SrRhPtSn2 (space group P4/nmm) was studied in r2SCAN meta-GGA, where its net magnetic moment μ equals 0.00 Bohr magnetons per atom.
HfCoGa (space group P6̄2m) was studied in r2SCAN meta-GGA, where its degree of current spin polarization (negative when minority-spin dominated) equals 11 %, its minimum plasma frequency over all directions equals 2.20 eV, its ħω_p (largest principal component) equals 3.26 eV, its ρλ equals 21.2 10⁻¹⁶ Ω m², its resistivity–mean free path product along the most favorable axis equals 15.8 10⁻¹⁶ Ω m² and its ρλ along the worst axis equals 25.5 10⁻¹⁶ Ω m².
Within r2SCAN+rVV10, the (110) surface of Au2SnTeS2 (space group Imm2) is found to have a surface formation energy of 0.27 J m⁻².
VZnGa₂(111) surface (space group P4/mmm) was studied in r2SCAN+rVV10, where its surface formation energy equals 0.89 J m⁻².
Measurements on YPd (phase not stated) find a formation enthalpy of -190 kJ/mol (298 K, high temperature calorimetry). YPd (space group Pm-3m) was studied in r2SCAN meta-GGA, where its E_form equals -0.89 eV per atom.
In the lab, YSi2 (P6/mmm) shows a volume of 17.53 Å³/atom (diffraction). Within r2SCAN meta-GGA, YSi2 (space group Cmcm) is found to have a mean atomic volume of 20.2 Å3/atom.
Within r2SCAN+rVV10, harmonic, Pb31SnSe32 (space group Pm-3m) (element: Sn) is found to have a min. optical phonon freq. at Γ (DFT-r2SCAN, neg. if imag.) of 21 cm^-1, a frequency of the top phonon branch at Γ at the r2SCAN level, ignoring LO-TO splitting of 147 cm^-1, a lowest cell-doubling phonon frequency (r2SCAN, negative if imaginary) of 37 cm^-1, a max. imag. phonon freq. (r2SCAN, listed as negative, 0 if none) of 0 cm^-1, a maximum phonon wavenumber at the r2SCAN level of 155 cm^-1 and a mode-averaged phonon frequency ω_avg from the r2SCAN meta-GGA of 82 cm^-1.
Within r2SCAN, without spin-orbit coupling, over all directions, ferrielectric CIPS is found to have a CBM effective mass of 0.37 mₑ.
Ti10O13 (space group C2/m) was studied in DFT (PBEsol), where its density equals 5.08 g/cm^3, its energy above the lowest-energy combination of other phases equals 28 meV/atom and its D(EF) equals 0.37 per eV per atom.
The (010) surface of Cu2MnGeSe4 (space group Pmn21) was studied in r2SCAN meta-GGA, where its meta-GGA (r2SCAN) adsorption energy for *O equals 1.929 eV, its OOH adsorption energy (r2SCAN) equals 4.23 eV and its r2SCAN adsorption energy of O relative to that of OOH equals -2.30 eV.
CuAu₂ (space group I4/mmm) was studied in r2SCAN meta-GGA, where its K0 equals 154 GPa.
La₂SnS₅ (space group Pbam) was studied in DFT (PBEsol), where its Wulff-averaged surface energy equals 0.61 J m⁻², its relative area of the most exposed facet family in the Wulff construction equals 46 %, its flatness of the Wulff polyhedron equals 1.308, its Wulff shape elongation equals 1.1, its sphericity of the Wulff shape equals 0.92 and its E_form (5 nm NP) equals -1.495 eV per atom.
KBiO2 (space group C2/c) (gap: HSE06, wavelength: 589, thickness: 500) was studied in r2SCAN with independent particles and HSE06's gap, where its polarization anisotropy of the absorption onset equals 0.42 eV, its absorption coefficient at 589 nm equals 0.00 per μm, its maximum theoretical power conversion efficiency (PCE) of a solar absorber layer 500 nm thick equals 1.9 %, its electronic contribution to the relative permittivity at the independent-particle level equals 3.94 and its Abbe coefficient equals 17.3.
BiIn₂Te₃(103) surface (space group Immm) was studied in r2SCAN+rVV10, where its surface formation energy equals 0.36 J m⁻².
stibnite-type BiSbSe₃ (temperature: 300, carriers: electrons, doping: 19) was studied in phonons at Γ and the response to a field (r2SCAN+rVV10), where its ε_static as supplied to AMSET equals 73.3 and its effective polar phonon frequency in energy units equals 18 meV.
Mo₆Fe₃NiN₂(110) surface (space group P2₁) was studied in PET-MAD, on structures that it relaxed and DFT didn't (remark: on the FeNi side of (110), next to Fe and Mo), where its E_ads(dissociated NH₃, adjacent fragments, MLIP//MLIP) equals -1.88 eV.
Fᵢ in Ti₃NbC (space group C2/m) was studied in r2SCAN meta-GGA, where its binding energy of an extra fluorine atom to the host lattice equals 4.29 eV, its ΔV_rel(F_i) equals 3.7 Å3 and its M_tot(host cell + one F atom) − M_tot(host cell) equals 0.00 μ_B.
Within r2SCAN+rVV10, BST50 (space group P4/mmm) (remark: with most of the surface rearranged) is found to have a Wulff shape elongation of 1.06, a flatness of the Wulff polyhedron of 1, a relative area of the most exposed facet family in the Wulff construction of 67 %, a Wulff-averaged surface energy of 1.36 J m⁻², an E_form (5 nm NP) of -3.373 eV per atom and a sphericity of the Wulff shape of 0.949.
Within r2SCAN meta-GGA, Ca₂Pd₂Sb(113̄) surface (space group C2/c) is found to have an electron work function of 3.56 eV.
NaAg₁₅Ga₁₆Se₂₄S₈(11̄0) surface (space group P1) was studied in r2SCAN meta-GGA, where its surface formation energy equals 0.42 J m⁻².
Zn₈In₇BP₈S₈(1̄35) surface (space group P1) was studied in r2SCAN meta-GGA, where its surface formation energy equals 0.60 J m⁻².
Within r2SCAN+rVV10, MgRhIn₄ (space group I4/mcm) is found to have a density of 7.61 g/cm^3, an energy above the lowest-energy combination of other phases of 7 meV/atom, a cohesive energy of 3.34 eV per atom and a D(EF) of 0.43 per eV per atom.
Cᵢ in β-diniobium carbide was studied in r2SCAN meta-GGA, where its binding energy of an extra carbon atom to the host lattice equals 1.06 eV, its ΔV_rel(C_i) equals 2.9 Å3 and its M_tot(host cell + one C atom) − M_tot(host cell) equals 0.00 μ_B.
Experiment gives GdScO3 (Pnma) a density of 6.638 g/cm³ (perovskite, from unit-cell volume). Within r2SCAN meta-GGA, orthorhombic gadolinium scandate is found to have a density of 6.65 g/cm^3, an energy above the lowest-energy combination of other phases of -6 meV/atom and a cohesive energy of 7.10 eV per atom.